Computed values

| compound | symmetry | case | functional | remark | result | measured |
|---|---|---|---|---|---|---|
| hexagonal-diamond Ge | P63/mmc | -1.5% uniaxial strain along [1-100] | DFT-r2SCAN | - | cell length a 3.952 angstrom; unit-cell edge length c 6.605 angstrom; density ρ 5.348 g/cm3; average nearest-neighbour interatomic distance 2.432 angstrom; minimum distance from Ge to its nearest neighbors 2.432 angstrom; maximum first-shell Ge–neighbour separation r_max 2.465 angstrom | Ge (P63/mmc): a = 3.986, c = 6.577 Å (nanostructure, synchrotron X-ray diffraction); unstrained Ge (phase not stated): density = 5.33 g/cm³ (77 K) |
| CuZnHgBTe4 | I-4 | - | MS1 | - | electron band mass 0.07 m₀ | - |
| orthorhombic Cu2PbTe3 | Imm2 | - | rev-vdW-DF2 | - | E_f -0.03 eV per atom | - |
| TiNi6Cd | P4/mmm | - | DFT-PBEsol | - | lowest zone-center optical phonon frequency (negative if imaginary) 120.0 cm-1 | - |
| orthorhombic NbW | Cmme | - | DFT-r2SCAN | - | density ρ 13.65 g/cm3; average nearest-neighbour interatomic distance 2.749 angstrom; cell length a 3.218 angstrom; lattice parameter b 4.561 angstrom; unit-cell edge length c 9.178 angstrom; average Nb-site bond length (14 nearest neighbors) 3.009 angstrom | - |
| trigonal KNaHgF6 | P312 | - | DFT-PBEsol | without LO-TO splitting | maximum zone-center phonon frequency (no LO-TO splitting) 445 cm-1 | - |
| hexagonal BaCaBO3F | P-6 | - | r2SCAN+D3(BJ)-ATM | - | lowest zone-center optical phonon frequency (negative if imaginary) 109.4 cm-1; direction-averaged optical dielectric constant 2.807; long-wavelength index of refraction (isotropic average) 1.675; linear birefringence (e-ray index minus o-ray index) -0.024 | - |
| cubic LaNbAl4 | F-43m | - | DFT-HSE06 | - | E_f -0.31 eV per atom | - |
| hexagonal Hf6NiGe2 | P-62m | - | DFT-r2SCAN | - | cell length a 7.478 angstrom; unit-cell edge length c 3.519 angstrom; density ρ 12.42 g/cm3; average nearest-neighbour interatomic distance 2.732 angstrom; minimum distance from Hf to its nearest neighbors 2.566 angstrom; maximum first-shell Hf–neighbour separation r_max 3.519 angstrom | - |
| VCr2W3Pt6 | C2/m | - | DFT-PBEsol | - | volume 14.4 Å^3/atom | - |
| trigonal ScZrN | P3m1 | - | PET-OMAD-S (machine-learned potential) | - | elastic constant C44 15.69 GPa; VRH Poisson's ratio 0.339 | - |
| monoclinic Ag2Al | C2/m | - | DFT-PBEsol | - | computed E_gap 0.00 eV | - |
| tetragonal Cd2SnGeP4 | I-4 | - | revPBE0 | - | computed direct gap Eg,dir 2.083 eV | - |
| MgAl2Se4 | P-42m | - | DFT-PBEsol | - | E_f -0.93 eV per atom | - |
| monoclinic CsSnH | P2_1/m | - | DFT-HSE06 | - | volume 34.6 Å^3/atom | - |
| tetragonal Y3Cu2Ag | P4/mmm | on the lattice of Y3Au2Ag | DFT-PBEsol | - | average DOS within approximately ±0.2 eV of the Fermi level 0.603 states/eV per atom; orientationally averaged unscreened plasma frequency 4.463 eV; basal-plane Drude plasma energy ħω_p 4.601 eV; unscreened plasma frequency along c 4.172 eV; ⟨ρλ⟩ (orientational average) 13.65 10⁻¹⁶ Ω m²; ρ0λ within the basal plane 12.64 10⁻¹⁶ Ω m² | - |
| tetragonal HfNbNi | P4/nmm | - | DFT-PBEsol | - | average DOS within approximately ±0.4 eV of the Fermi level 0.849 states/eV per atom | - |
| Al4PAs2Sb | I-42m | - | DFT-PBEsol | - | harmonic mean of the directional hole effective masses 0.272 m₀; isotropic shear modulus μ (Hill approximation) 37.73 GPa; aggregate Young's modulus Y (VRH) 95.97 GPa; elastic constant C11 104.6 GPa; elastic constant C12 52.60 GPa | - |
| tetragonal BaSrCa2As2O | I4mm | - | DFT-PBEsol | - | E_f -1.77 eV per atom | - |
| trigonal Sr2CN2F2 | P-3m1 | +1% uniaxial strain along [1-100] | DFT-HSE06 | - | average transverse strain -0.276 % | - |
| tetragonal Hg2SnSiP4 | I-4 | - | PET-OMat-S (machine-learned potential) | - | lowest zone-center optical phonon frequency (negative if imaginary) 36.71 cm-1 | - |
| tetragonal SrScPt2Zn | I-4m2 | - | HISS | - | average DOS within approximately ±0.2 eV of the Fermi level 0.431 states/eV per atom | - |
| HgAlSF | P3m1 | - | DFT (LDA) | - | harmonic mean of the directional hole effective masses 0.575 m₀ | - |
| Hf3NbRh2 | P4/mmm | - | WC | - | average DOS within approximately ±0.2 eV of the Fermi level 0.708 states/eV per atom | - |